Computed values

tetragonal Lu3O4I (P4/mmm) by mTASK -> effective mass of electrons 0.72 mₑ
orthorhombic ordered Mg0.25Cd0.75Se0.5Te0.5 (Cmm2) by r2SCAN -> lattice parameter a 8.933 Å, cell length b 8.940 Å, c-axis lattice parameter 6.290 Å, D_calc 5.122 g/cm3, average nearest-neighbor distance 2.676 Å
rhombohedral Zn3GaFeO6 (R3m) by PBEsol -> volume 10.8 Å³ per atom
trigonal CaScMn2Ge2 (P-3m1), spins up-up-down by r2SCAN -> net magnetic moment μ 0.42 μ_B/atom
orthorhombic ordered In0.5Al0.5P0.5As0.5 (Pmn21), on the lattice of InGaPAs by PBEsol (remark: without LO-TO splitting) -> ω_max(Γ) 417 1/cm
Mn2CoPb3 (Cmmm) by AM05 -> net magnetic moment μ 1.10 μ_B/atom
rhombohedral SrZn2Au2Al2 (R-3m) by rev-vdW-DF2 -> N(E) within ~0.2 eV of EF 0.432 states/eV per atom
tetragonal MgTaAg6 (P4/mmm) by BLYP -> formation energy 0.19 eV per atom
monoclinic ordered Mg0.4Zn0.6Se0.6Te0.4 (Cm) by B3LYP -> calculated band gap 2.64 eV
orthorhombic diarsenic tritelluride (Pnma) by r²SCAN+D3(BJ) -> volume 30.7 Å³ per atom; vs experiment: As2Te3 (C2/m): volume 28.25 Å³/atom (diffraction)
trigonal NbPt4SSe9 (P3m1) by r²SCAN+rVV10 -> formation energy -0.56 eV per atom
spinel trinickel tetraselenide, +1% biaxial strain in the (001) plane by HSE06 -> calculated band gap 0.00 eV; vs experiment: unstrained Ni3Se4 (C2/m): band gap 0 eV (metallic, no gap)
orthorhombic ordered InTe0.5S0.5 (Ima2), +1.2% biaxial strain in the (001) plane by PET-OMat-S (machine-learned potential) -> volume 31.2 Å³ per atom
monoclinic Cd6SSeTe4 (Cm) by HSE06 -> calculated minimum direct band gap 1.612 eV
Y6O6TeS2 (P-31m) by PBEsol -> formation energy -3.17 eV per atom
monoclinic ordered In0.5Ga0.25Al0.25Sb0.5As0.5 (Cm), -0.8% uniaxial strain along [001] by PBEsol -> E(ε) − E(0) 0.434 meV atom⁻¹, longitudinal stress in uniaxial tension (+) or compression (−) -0.579 GPa